Simulation summary

MnSbSe2I in C2/m, spins ferromagnetic
functional: PBEsol
largest local magnetic moment (spin contribution): 4.248 Bohr magnetons

BaB6 in Pm-3m, +1.5% biaxial strain in the (111) plane
functional: PBEsol
cell volume per atom: 11.2 Å3/atom
observed: unstrained BaB6 (Pm-3m): volume = 11.11 Å³/atom (diffraction)